rigid-ion Morse (force field) run on tetragonal BaTiO3 (space group #99), -1% (001) biaxial strain (remark: doubtful) finished: volume per atom = 12.7 A^3/atom [experiment: unstrained BaTiO3 (P4mm): volume = 12.86 Å³/atom (diffraction)]
rigid-ion Morse (force field) run on Li4Zr2SiGeO10 (space group #115) finished: volume per atom = 11.2 A^3/atom
r²SCAN run on Al2NAs (space group #156) finished: volume per atom = 15.9 A^3/atom
SevenNet-l3i5 (machine-learned potential) run on LaGaO3 (space group #74) finished: volume per atom = 12.2 A^3/atom [experiment: LaGaO3 (Pnma): volume = 11.78 Å³/atom (diffraction)]
PET-OMat-S (machine-learned potential) run on MgCd2ZnS4 (space group #6), +2.4% (001) biaxial strain finished: volume per atom = 24.4 A^3/atom
r2SCAN+rVV10 run on NaCuCl2 (space group #166) finished: volume per atom = 18.5 A^3/atom
PET-MAD-S 1.6 (machine-learned potential) run on TiPt3Si4 (space group #6), -0.75% (001) biaxial strain finished: volume per atom = 15.1 A^3/atom
PBEsol run on KNaCr2Se4 (space group C2/m), spins alternating (100) planes finished: volume per atom = 21.4 A^3/atom
MACE-MPA-0+D3(BJ) (machine-learned potential) run on WMo3S7Te (space group #156), -1% (0001) biaxial strain finished: volume per atom = 18.1 A^3/atom
EAM (force field) run on L10 AuCu finished: volume per atom = 14.1 A^3/atom [experiment: volume = 14.39 Å³/atom (diffraction)]
PBE run on NiZnAl2 (space group #11), +2% (010) biaxial strain finished: volume per atom = 14.6 A^3/atom
LDA run on YSeH (space group P-6m2), +1.2% uniaxial strain along [11-20] finished: volume per atom = 15.7 A^3/atom
MACE-MPA-0 (machine-learned potential) run on InGa2P2As (space group Imm2) finished: volume per atom = 23.6 A^3/atom
SevenNet-l3i5 (machine-learned potential) run on In (space group #220) finished: volume per atom = 27.4 A^3/atom [experiment: In (I4/mmm): volume = 26.14 Å³/atom (diffraction)]
rigid-ion Morse (force field) run on anatase TiO2 finished: volume per atom = 11.4 A^3/atom [experiment: volume = 11.37 Å³/atom (298 K, diffraction)]
MACE-MPA-0 (machine-learned potential) run on Au2CuSn3 (space group C2/m), -1% uniaxial strain along [010] finished: volume per atom = 22.3 A^3/atom
PBE run on perovskite SrTaNO2 (space group I4/mcm) finished: volume per atom = 13.2 A^3/atom
PBEsol run on cubic perovskite BaZrO3 finished: volume per atom = 14.7 A^3/atom [experiment: volume = 14.73 Å³/atom (diffraction)]
PET-OMat-S (machine-learned potential) run on LaBiFe2O6 (space group #155) finished: volume per atom = 12.4 A^3/atom
PBE run on ordered InSe0.5S0.5 (space group #31), +0.8% (001) biaxial strain finished: volume per atom = 28.1 A^3/atom
MACE-MPA-0 (machine-learned potential) run on Sn2CSiO8 (space group Cmmm) finished: volume per atom = 11.7 A^3/atom
PBE+D3(BJ) run on ordered WSe1.75Te0.25 (space group #156), -1% (0001) biaxial strain finished: volume per atom = 20.1 A^3/atom
PBEsol run on Ru3Co (space group #187), +2% (0001) biaxial strain finished: volume per atom = 13.0 A^3/atom
PBE+D3(BJ) run on demicheleite-(Cl) (BiSCl) (space group Pnma), -1.5% uniaxial strain along [010] finished: volume per atom = 25.1 A^3/atom [experiment: unstrained BiSCl (Pnma): volume = 25.33 Å³/atom (diffraction)]
r²SCAN run on wurtzite ZnS (space group #186) finished: volume per atom = 19.6 A^3/atom [experiment: volume = 19.81 Å³/atom (diffraction)]
PET-OMat-S (machine-learned potential) run on YSc4N5 (space group #12) finished: volume per atom = 12.2 A^3/atom
PBE run on Re6IrPd (space group P-6m2) finished: volume per atom = 14.8 A^3/atom
PBEsol run on PbCuTe2 (space group #123) finished: volume per atom = 26.8 A^3/atom
PET-OMat-S (machine-learned potential) run on Al4Hf3C6 (space group #166), +0.75% (0001) biaxial strain finished: volume per atom = 12.1 A^3/atom
PBE run on TiPt2CoSi4 (space group #6), uniaxial [010] strain of -0.75% finished: volume per atom = 14.6 A^3/atom
PBEsol run on LiC (space group Immm), +4.5% biaxial strain in the (001) plane finished: volume per atom = 12.5 A^3/atom [experiment: unstrained LiC (Immm): volume = 11.99 Å³/atom (diffraction)]
PBE run on Y4Sc2AlInN8 (space group #6) finished: volume per atom = 12.9 A^3/atom